DFT results

LiPd2Sn in Fm-3m; r²SCAN; bulk modulus: 120 GPa
Bi2CdO2Se2 in #115; r²SCAN+rVV10; net spin moment: 0.00 μB/atom
thortveitite (scandium pyrosilicate) in #12; r²SCAN; volume per atom: 11.5 A^3/atom; vs experiment: volume = 11.47 Å³/atom (diffraction)
MnZrO3 in #161; r²SCAN with independent particles and HSE06's gap, where absorption reaches 1 per μm; photon energy at which the absorption coefficient reaches 1 μm⁻¹: 4.56 eV
Sr3PtZn3 in C2/m, (20-1) surface; r²SCAN; surface energy: 0.41 J/m²
ZnV4(PO4)6 in #2; r²SCAN+U; highest magnetic moment on any atom: 0.83 μ_B; saturation magnetization: 0.00 T; E(lowest non-FM order) − E(FM): -5 meV per magnetic atom
K3Cd2SbO6 in #12; r²SCAN; mass per unit volume: 5.28 g cm⁻³; E_compound − E_competing phases: -37 meV per atom; crystal binding energy relative to isolated atoms: 3.64 eV/atom
CaMgF4 in Cmc21; r²SCAN; electronic contribution to the dielectric constant: 2.09
Ge3Te4 in #227; r²SCAN+rVV10; volume per atom: 30.2 A^3/atom
murdochite-type Ni6MnO8; r²SCAN; shear modulus G: 91 GPa; modulus of elasticity: 235 GPa
Ag2CuCoO4 in P2/m; r²SCAN+U+rVV10; bulk modulus: 176 GPa
Y5As4Te in Immm; r²SCAN+rVV10, from the Fermi surface; average unscreened plasma frequency: 3.22 eV
RhSbS in #198; a model fitted to full electron-phonon transport (PBEsol, on bands fitted to HSE06's, with spin-orbit coupling); maximum n-type power factor (direction-averaged, from a model fitted to full matrix elements): 17 μW/(cm K²)
B8 baria; HSE06; calculated Eg: 3.80 eV; vs experiment: BaO (cubic, Fm-3m): band gap = 3.8 eV (300 K)
Sr2TaN3 in #15; r²SCAN; bulk modulus: 76 GPa
YCu4P3 in #129; r²SCAN, from the Fermi surface; average unscreened plasma frequency: 2.95 eV